DFT results

r2SCAN run on trigonal AcInAlH [P3m1] finished: calculated bandgap = 0.2 eV
r2SCAN run on NaCaPtH6 [F-43m] finished: calculated bandgap = 0.0 eV
HSE06 run on orthorhombic Mg2PbP2 [Pnma] finished: calculated bandgap = 1.2 eV
r2SCAN run on YMgAu2 [Fm-3m] finished: calculated bandgap = 0.0 eV
HSE06 run on monoclinic LiAuSe2 [C2/c] finished: calculated bandgap = 0.0 eV
HSE06 run on rhombohedral CsLuO2 [R32] finished: calculated bandgap = 4.5 eV
r²SCAN+U run on rhombohedral LiFe2NbO6 [R3] finished: calculated bandgap = 2.5 eV
DD-r²SCANH with spin-orbit coupling run on LiLu2O2N [P-3m1] finished: calculated bandgap = 4.0 eV
r²SCAN+rVV10 run on tetragonal KNaCl2 [I41/amd] finished: calculated bandgap = 5.7 eV
r²SCAN+U run on rhombohedral CoTiO3 (cobalt(II) titanate) [R-3] finished: calculated bandgap = 2.9 eV; vs observed: band gap = 2.28 eV
r2SCAN run on tetragonal CuInGa3 [I4mm] finished: calculated bandgap = 0.0 eV
r²SCAN+D4 run on LuHS [P-6m2] finished: calculated bandgap = 1.9 eV
r²SCAN+rVV10 run on tetragonal SmOAt [P4/nmm] (remark: 4f levels left out) finished: calculated bandgap = 3.3 eV
HSE06+D3 run on hexagonal SnGe [P63mc] finished: calculated bandgap = 0.2 eV
HSE06 run on orthorhombic LiSrSb [Pnma] finished: calculated bandgap = 1.2 eV
HSE06 run on trigonal W2Mo3Se2S8 [P3m1] finished: calculated bandgap = 1.1 eV
r²SCAN+rVV10 run on orthorhombic Cs2CdGe4 [Imm2] finished: calculated bandgap = 1.4 eV
G0W0 with spin-orbit coupling run on trigonal BiSI (bismuth sulfide iodide) [P3m1] finished: calculated bandgap = 1.4 eV; vs observed: BiSI (Pnma): band gap = 1.5 eV (powder, room-temperature diffuse reflectance)
r²SCAN+rVV10 run on PtHgBi2 [P4/mmm] finished: calculated bandgap = 0.0 eV
r²SCAN+rVV10 run on orthorhombic CsGeBr3 (cesium germanium tribromide) [Cmcm] finished: calculated bandgap = 0.8 eV
r²SCAN+rVV10 run on HgNbO3 [P-3] finished: calculated bandgap = 2.6 eV
GW (G0W0@r²SCAN) run on tetragonal Sr2ZrGeO6 [I4/m] finished: calculated bandgap = 6.7 eV
r2SCAN run on Na5NpO6 [C2/m] finished: calculated bandgap = 1.5 eV
HSE06 run on orthorhombic Lu2AgCuSe4 [Pmn21] finished: calculated bandgap = 2.5 eV